Simulation summary

CoNi₃B₂ (Fmm2) / DFT (PBE) / E_form -0.26 eV/atom
21R-SiC (R3m), B substituting for C (site 1 of 7), 4.76% B / RPBE (remark: doubtful) / net magnetic moment of the simulation cell (spin only) 0.175 Bohr magnetons / highest spin moment of any atom 0.037 Bohr magnetons
α-quartz GeO₂ (P3₂21) / PET-OMat-S (machine-learned potential) / mean atomic volume 14.4 Å³/atom [measured: volume 13.54 Å³/atom (298 K, diffraction)]
CuPt-ordered InGaAs₂, neutral As-on-In antisite, 28-atom supercell / PBE+D3 (remark: doubtful) / net magnetic moment of the simulation cell (spin only) 0.241 Bohr magnetons / highest spin moment of any atom 0.112 Bohr magnetons
alpha-cristobalite SiO2 (P41212), neutral Si vacancy, 24-atom cell / PBE+D4 / net magnetic moment of the simulation cell (spin only) 4 Bohr magnetons / highest spin moment of any atom 0.922 Bohr magnetons
Heusler MnNi₂Al (110) surface, 8.1-Å-thick slab / DFT (PBEsol) / mean nearest-neighbour (NN) spacing 2.426 Å / separation of the film's two opposite outermost atomic planes 6.185 Å / smallest interatomic separation 2.368 Å
Al2AsP (P3m1), (11-20) surface, 7.8 Å film / DFT (PBE) (remark: doubtful: it includes the strain energy of another functional's geometry) / specific surface energy 0.70 J/m^2
TaWN2 (Imm2), neutral W vacancy, 32-atom cell, from the pure elements / MACE-MPA-0 (machine-learned potential) / ΔE_f -0.15 eV